Calculated properties

## rhombohedral germanium monoselenide in R3m
HSE06@PBE results
calculated minimum direct band gap: 0.398 eV
expt.: GeSe (Pnma): smallest direct gap = 1.15 eV (single crystal, room-temperature absorption)

## monoclinic WMoSe2Te2 in Pm
PET-OMat-S+D3(BJ) (machine-learned potential) results
average volume per atom: 23 Å^3/atom

## hexagonal ordered Ta0.5Nb0.5C(11-20) surface in P-6m2, 6.0 Å film
DFT (LDA) results
electronic density of states near the Fermi level (within about 0.2 eV): 0.458 states/eV per atom

## triclinic TiSiN2O in P1, neutral V_{N} center (next to 1 Si and 2 Ti), 30-atom cell, from the pure elements
MACE-MPA-0 (machine-learned potential) results
energy of formation: 3.3 eV